Computed values

* neodymium scandium oxide (NdScO3) (Pnma, No. 62), using the r²SCAN-relaxed structure: G₀W₀@HSE06 (remark: 4f levels left out) calculated energy gap 7.36 eV; vs lab value: NdScO3 (Pnma): band gap = 5.52 eV (film, ellipsometry)
* Bi2Mg2Ca (P-3m1, No. 164), based on the r²SCAN-rVV10 crystal structure: DD-r2SCANH with spin-orbit coupling calculated energy gap 0.83 eV
* rock-salt BaS (Fm-3m): PBE0 calculated energy gap 3.82 eV; vs lab value: band gap = 3.81 eV (NaCl structure, 2 K, indirect, X-Gamma)
* triclinic copper(II) tungstate, using the r²SCAN-relaxed structure: G₀W₀@HSE06 calculated energy gap 4.16 eV; vs lab value: band gap = 2.3 eV (triclinic, wolframite-related, 300 K, optical absorption)
* Sr-åkermanite (distrontium magnesium disilicate), using the r²SCAN-relaxed structure: G₀W₀@HSE06 calculated energy gap 8.18 eV; vs lab value: optical gap = 7.0 eV (roughly, between 10 K and room temperature, from the excitation spectra of Eu²⁺)
* B1 gadolinium mononitride: revPBE calculated energy gap 0.00 eV; vs lab value: GdN (Fm-3m): band gap = 0.95 eV (film, 95 nm, optical absorption)
* Cs2AgF4 (Cmce), on the r2SCAN structure: LC-ωPBE calculated energy gap 8.18 eV; vs lab value: Cs2AgF4 (phase not stated): optical gap = 2.2 eV (charge-transfer absorption, optical absorption)
* InGdBa2Se5 (Cmc21, No. 36): BLYP calculated energy gap 1.10 eV; vs lab value: band gap = 2.24 eV (diffuse reflectance)
* Fe2Ca3Si3O12 (Ia-3d, No. 230): r2SCAN0 calculated energy gap 5.51 eV
* Bi3TeO9B (P63, No. 173): B3LYP calculated energy gap 4.51 eV
* barium manganese trioxide (BaMnO3) (P63mc, No. 186), using the r2SCAN+U-optimized structure: mBJ calculated energy gap 3.43 eV
* rock-salt LaSb (Fm-3m), on the r2SCAN+rVV10 structure: HISS calculated energy gap 0.00 eV; vs lab value: band gap = 0 eV (NaCl type, a metal, no gap)